crystal, space group, case, method, volume [Å³/atom], experiment
HfMo₃O₆, P6₃/mcm, -, r2SCAN, 11.3, -
Mn3Zn, P4/nmm, -, r2SCAN, 14.5, -
brookite titania, Pbca, -, r2SCAN, 10.7, volume = 10.72 Å³/atom (diffraction)
Bi₂Sb₃P₃, P4/mmm, -, r2SCAN+rVV10, 25.3, -
TaCO₄, P2₁/c, -, r2SCAN+rVV10, 12.8, -
Hf₄PtSi₅, Pmmm, non-spin-polarized, r2SCAN, 16.2, -
Sr₂Co₂ScN₃, Pmc2₁, -, r2SCAN, 16.6, -
KBa₃CrTiRu₂O₁₂, Cmme, -, r2SCAN, 12.4, -
Nd2PdPb, P21/c, -, r2SCAN, 27.6, -
BaSr₃Bi₂Fe₂O₁₂, P1, -, r2SCAN+U, 13.5, -
LiMn2FeTe4, I-42m, -, r2SCAN+rVV10, 29.6, -
Be3Zr2O7, P-421m, -, r2SCAN, 9.2, -
Na3ZnMn2FeSc3O10, Cm, -, r2SCAN, 11.9, -
MnInO₂(BO₃), P2₁/c, -, r2SCAN+U, 10.0, -
Ag₃Sn₅Bi₂, P3m1, -, r2SCAN+rVV10, 29.6, -
CaLa₂Te₄, I4̄2d, -, r2SCAN, 32.6, -